Computed values

| Formula | Symmetry | Case | Functional | Remark | Calculated VBM–CBM gap [eV] | experiment |
|---|---|---|---|---|---|---|
| NaLi2BiCl6 | R3 | on the lattice of NaLi2BiBr6 | DD-RSH-CAM | - | 6.72 | - |
| Cs2Li3At5 | C2/m | +1.2% biaxial strain in the (100) plane | HSE06 | - | 3.73 | - |
| Be$_5$STe$_4$ | Imm2 | - | HSE06 | - | 2.32 | - |
| Sc$_2$InAlN$_4$ | R3m | under biaxial strain of +0.75% in the (0001) plane | HSE06 | - | 2.07 | - |
| HgGa4P4Te | R3m | -2.4% biaxial strain in the (0001) plane | BLYP | - | 0.00 | - |
| W8NbMo | P-1 | -3% biaxial strain in the (001) plane | HSE12s+SOC | - | 0.00 | - |
| LaNiZn | P4/nmm | in the LaNiAl lattice | HISS | - | 0.00 | - |
| Ag$_2$InGaTe$_4$ | I$\bar{4}$ | - | r2SCANh | - | 1.20 | AgGa0.5In0.5Te2 (alloy, I-42d): band gap = 1.12 eV (film, 295 K, optical absorption edge) |
| H$_4$MgCdO$_4$ | P1 | - | optB86b-vdW | - | 2.59 | - |
| HfSeHI | Cm | - | LDA | - | 1.55 | - |
| rhombohedral germanium telluride | - | - | r2SCAN0 | - | 1.39 | band gap = 0.6 eV (distorted rock salt) |
| YHAt2 | P63/mmc | - | DSH | - | 3.81 | - |
| Lu$_4$Ti$_2$MgZnN$_2$ | I4/mmm | - | HSE06 | - | 0.00 | - |
| MnCo | Pm$\bar{3}$m | under biaxial strain of +1.2% in the (110) plane | HSE06 | - | 0.00 | - |
| Al$_5$P$_2$As$_2$Bi | R3m | - | HSE06 | doubtful | 0.29 | - |
| MgAgScTe$_3$ | Cm | - | PBEsol | - | 1.40 | - |